Computed values

According to SCAN, Mg7ZnSn4 (P-43m) (on the lattice of Mg7ZnGe4) has a calculated energy gap of 0.00 eV. According to LAK, Al3SbS4Se2 (Cm) has a calculated energy gap of 2.42 eV. According to hybrid DFT (HSE06), monoclinic ordered Mg<sub>0.4</sub>Cd<sub>0.4</sub>Hg<sub>0.2</sub>Se<sub>0.2</sub>Te<sub>0.8</sub> (Cm, monoclinic) (-3% biaxial strain in the (010) plane) has a calculated energy gap of 1.51 eV. At the hybrid DFT (HSE06) level, monoclinic Ba<sub>2</sub>LaTaO<sub>6</sub> (P2<sub>1</sub>/c, monoclinic) shows a calculated energy gap of 5.11 eV. According to DFT (PBEsol), hexagonal ordered Nb<sub>2</sub>Ge<sub>0.5</sub>Si<sub>0.5</sub>N (P-6m2, hexagonal) has a calculated energy gap of 0.00 eV. As measured, CdSe0.6Te0.4 (hexagonal, P63mc) has a band gap of 1.55 eV (film, optical absorption). According to hybrid DFT (HSE06), orthorhombic ordered CdSe<sub>0.6</sub>Te<sub>0.4</sub> (Imm2, orthorhombic) has a calculated energy gap of 1.14 eV. At the evGW0@r²SCAN level, rhombohedral SrTl<sub>2</sub>O<sub>2</sub> (R-3m, rhombohedral) shows a calculated energy gap of 2.07 eV. According to hybrid DFT (HSE06), orthorhombic MoTi<sub>3</sub>Si<sub>4</sub> (Pmm2, orthorhombic) has a calculated energy gap of 0.00 eV.